DFT results

BaMg2AgAu (I4mm) by SOGGA => V/N 24.7 Å^3/atom
RbAgNa2SeS (Imm2) by PBEsol => hole effective mass m_h* harmonically averaged over directions 0.415 m_0
triclinic CaGe2O5, -1% equibiaxial strain in (100) by PET-OMat-S (machine-learned potential) => V/N 11.7 Å^3/atom [measured: unstrained CaGe2O5 (P-1): volume 11.35 Å³/atom (diffraction)]
rhombohedral AuCuGaLa (R3m, No. 160), same cell size and shape as LaNiCuGa by PBEsol => calculated VBM–CBM gap 0.00 eV
tetragonal As2BeSi (I-42d, No. 122), same cell size and shape as BeSiP2 by r2SCAN => mean distance to the closest neighbouring atom 2.181 Å, ⟨d⟩ from the As site to its 4 NNs 2.214 Å
tetragonal Au2Ti5V (P-4m2, No. 115) by r2SCAN => density of states within about 0.2 eV of the Fermi energy 0.765 states/eV per atom
cubic CoN (cobalt mononitride) (F-43m, No. 216), P = 6 GPa by HSE06 => V/N 9.0 Å^3/atom
trigonal STeV (P3m1, No. 156) by rVV10 => V/N 22.9 Å^3/atom
Li3AgCl4 (I-42m) by HSE06 => calculated VBM–CBM gap 5.08 eV
Zr2Al (I4/mmm) by PBEsol => e-ph resistivity at 300 K (I ∥ ab) 26.86 uOhm cm, ρ_ph(300 K) along c 44.11 uOhm cm, electron-phonon coupling strength λ 0.598, electronic mean free path at T = 300 K 3.988 nm [measured: Zr2Al (phase not stated): resistivity 80 μΩ cm (293 K)]
GaBr2 (C2/m) by HSE06+BSE => binding energy of the lowest Q = 0 exciton 0.789 eV, lowest optically allowed excitonic transition energy 2.865 eV, refractive index n at 589 nm with electron-hole interaction 2.221
orthorhombic LaPtRhY (Amm2, No. 38) by HSE06 => density of states within about 0.2 eV of the Fermi energy 0.483 states/eV per atom, mean Fermi speed 5.036 10⁵ m/s
tetragonal Ba2GeO4 (barium orthogermanate) (I4/mmm, No. 139), +1% [001] uniaxial strain by r2SCAN => ΔE vs. the undeformed cell 0.597 meV/atom, uniaxial stress (+ tensile, − compressive) 1.267 GPa
hexagonal LaPtZn (P63/mmc, No. 194) by SevenNet-l3i5 (machine-learned potential) (remark: doubtful: it relaxed to a cell whose proportions differ from the given one's by over 8%) => isotropic shear modulus μ (Hill approximation) 12.03 GPa, E_VRH 34.49 GPa, elastic constant C11 139.4 GPa, elastic constant C12 127.7 GPa, elastic constant C13 61.97 GPa, elastic constant C33 79.91 GPa
hexagonal CuNi2Ru (P-6m2, No. 187), -2.25% [1-100] uniaxial strain by r2SCAN => a 2.540 Å, lattice constant c 8.139 Å, density 10.13 g/cm3, mean distance to the closest neighbouring atom 2.507 Å, minimum first-shell coordination distance d_min of Ru 2.523 Å, maximum first-shell Ru–neighbour separation r_max 2.605 Å
cubic GeSb (germanium antimonide) (Fm-3m, No. 225), same cell size and shape as AuSb by LAK => density of states within about 0.2 eV of the Fermi energy 0.462 states/eV per atom
cubic SiZn2 (Fm-3m, No. 225) by WC => density of states within about 0.2 eV of the Fermi energy 0.210 states/eV per atom, mean Fermi speed 10.36 10⁵ m/s
CsRb2TlCl4 (P2/m) by r2SCAN => electron effective mass 0.70 m_0
monoclinic HfN2SeZr (C2/m, No. 12) by r2SCAN+D3(BJ)+SOC => ΔE_mix vs. P-3m1 Hf2N2Se and P-3m1 Zr2N2Se 0.193 meV/atom
cubic MnPd3 (Pm-3m, No. 221), same cell size and shape as MnNi3 by LDA => density of states within about 0.2 eV of the Fermi energy 1.021 states/eV per atom, mean Fermi speed 3.192 10⁵ m/s, spin polarization near the Fermi level 49.68 %, maximum local spin moment 3.046 Bohr magnetons [measured: unstrained MnPd3 (long-period Cu3Au-type superlattice, I4/mmm): ordered moment 4.1 μB (powder, for Mn, neutron diffraction)]
monoclinic HgMoO4 (mercury(II) molybdate) (C2/c, No. 15), +2.4% [100] uniaxial strain by r2SCAN (remark: without LO-TO splitting) => highest-frequency Γ mode without LO–TO splitting 923 cm^-1
rhombohedral BaBi2Hf (R-3m, No. 166) by PBEsol => minimum optical phonon frequency ω_min at the Γ point (imaginary modes negative) 73.54 cm^-1
tetragonal Ni2Si2Yb (I4/mmm, No. 139) by r2SCAN (remark: without LO-TO splitting) => highest-frequency Γ mode without LO–TO splitting 378 cm^-1
Ti4BN3 (Pm-3m) by OFR2 => E_f -1.66 eV per atom
tetragonal Co3TaTi4 (P4/mmm, No. 123) by EAM (force field) => V/N 15.1 Å^3/atom
trigonal C5Nb4SiW2 (P3m1, No. 156) by HSE06 => calculated VBM–CBM gap 0.00 eV
α-cristobalite silicon dioxide, +2% equibiaxial strain in (100) by PET-OMat-S (machine-learned potential) (remark: doubtful) => V/N 16.0 Å^3/atom [measured: unstrained SiO2 (P41212): volume 14.40 Å³/atom (338 K, diffraction)]
α-boron, P = 7.5 GPa by DD-RSH-CAM => calculated minimum direct band gap 2.325 eV [measured: B (amorphous): smallest direct gap 2.08 eV (298 K, onset of direct absorption, tentative assignment, 0.37 um film, optical absorption)]
hexagonal ErAl2 (erbium dialuminide) (P6/mmm, No. 191) by HSE06 (remark: doubtful) => density of states within about 0.2 eV of the Fermi energy 0.312 states/eV per atom, spin polarization near the Fermi level -5.39 %
triclinic As3P5Tc2 (P1, No. 1) by PBEsol => isotropic shear modulus μ (Hill approximation) 93.46 GPa, E_VRH 229.7 GPa, ν_H 0.229, polycrystalline longitudinal sound velocity 6.850 km/s, speed of sound (shear waves, polycrystal) 4.061 km/s, Debye characteristic temperature from elastic data 522.2 K
monoclinic P2Se (P21/m, No. 11), biaxially strained by +1.5% in the (001) plane, cell otherwise fixed by LDA (remark: without LO-TO splitting) => highest-frequency Γ mode without LO–TO splitting 446 cm^-1
tetragonal AuRh2Zr (P4/mmm, No. 123), same cell size and shape as ZrRh2Cu by PBEsol (remark: without LO-TO splitting) => highest-frequency Γ mode without LO–TO splitting 245 cm^-1